Within PBEsol, In3GaTe6 in R3 is found to have a volume of 31 Å³/atom.
Pb4CdS3Se2 in I4mm was studied in r2SCAN, where its volume equals 27 Å³/atom.
In₆Cd₃Hf₂La in C2/m was studied in HSE06, where its volume equals 23 Å³/atom.
KCsF₂ in R3̄m was studied in r2SCAN, where its volume equals 23 Å³/atom.
Within HSE06, chalcopyrite ZnSiSb₂ is found to have a volume of 28 Å³/atom.
VP₂ in C2/m was studied in PET-MAD-S 1.6 (machine-learned potential), where its volume equals 14 Å³/atom.
CdZnC₂N₄ in P2/m was studied in PBEsol, where its volume equals 12 Å³/atom.
Cd₂Pb₄Se₅Te in P3̄m1 (+0.75% (0001) biaxial strain) was studied in r2SCAN, where its volume equals 28 Å³/atom.
Within PBEsol, L12 PdNi₃ is found to have a volume of 12 Å³/atom.
BeZnSe₂ in I4̄2d was studied in r2SCAN+D3(BJ), where its volume equals 19 Å³/atom.
Within PET-OMAD-S+D3(BJ) (machine-learned potential), HfSiC₂ in P6₃mc is found to have a volume of 13 Å³/atom.
LaAlO3 in P63/mmc was studied in SevenNet-0 (machine-learned potential), where its volume equals 14 Å³/atom. Experimentally, LaAlO3 (Pm-3m) has a volume of 11.08 Å³/atom (diffraction).